When Ba2 Nb5 O9 (space group P4/mmm, No. 123) is calculated with isotropic Eliashberg theory in r²SCAN, the superconducting transition temperature from isotropic Eliashberg theory is 0.0 K.
When Al2Si5P3 (space group I-4m2) is calculated with PBEsol, quasi-harmonic to first order, the αL (directional mean, 300 K, PBEsol) is 2.6 10⁻⁶/K, the PBEsol mean coefficient of linear thermal expansion (CLTE) between 300 and 1000 K is 3.8 10⁻⁶/K, the GGA-PBEsol mean Grüneisen coefficient at 300 K is 0.38 and the thermal pressure coefficient αK_T at 300 K (PBEsol) is 0.67 MPa/K.
We ran hybrid DFT (HSE06) on marcasite FeTe2 (space group Pnnm, No. 58) and found that its theoretical minimum vertical gap between the valence and conduction bands is 1.47 eV.
We ran r²SCAN, from the optical spectrum on O3 Os1 Sr1 (space group Pm-3m, No. 221) and found that its intraband plasma frequency is 3.12 eV.
When Ag1 La1 Nb4 O12 (space group Pmc21, No. 26) is calculated with DFT (r2SCAN), the volume is 13.6 Å³ per atom.
We ran DFT (r2SCAN) on Be1 H4 Li2 (space group Pna21, No. 33) (nonmagnetic calculation) and found that its volume is 9.1 Å³ per atom. In experiments on Be1 H4 Li2 (P21/c), the volume is 8.76 Å³/atom (293 K, diffraction).
We ran r²SCAN+rVV10 on Bi2PoTe2 (space group R-3m) and found that its volume is 35.8 Å³ per atom.
When H2 O1 Y2 (space group P-3m1, No. 164) is calculated with DFT (r2SCAN), the lowest optical phonon frequency ω_opt(Γ) is 138 cm^-1 and the frequency of the highest optical mode at q = 0 neglecting LO–TO splitting is 1238 cm^-1.
We ran DFT (r2SCAN) on C1 Pb5 Tl2 Zr2 (space group P-3m1, No. 164) and found that its solar absorptance αs (flat surface) is 28 %, its plasmonic quality factor −ε1/ε2 at 532 nm is 0.45, its reflectance at 532 nm is 67 % and its light transmittance τv of a layer of thickness 10 nm under daylight illumination is 15 %.
When TiMo (space group Imma) is calculated with anisotropic Eliashberg theory in PBEsol, the anisotropic Eliashberg Tc is 6.3 K. Experiment gives Ti0.5Mo0.5 (alloy, β, Im-3m) a superconducting temperature of 1.8 K (polycrystal, quenched from 1100 °C, magnetic).
We ran r²SCAN+rVV10 on C1 N1 Rb1 S1 (space group Cm, No. 8) and found that its calculated density is 2.59 g/cm³, its energy above the convex hull of competing phases is 48 meV atom⁻¹ and its crystal binding energy relative to isolated atoms is 4.62 eV/atom.
We ran DD-r²SCANH with spin-orbit coupling on NaPaKr2Cl6 (space group Fm-3m) and found that its theoretical band gap is 6.16 eV.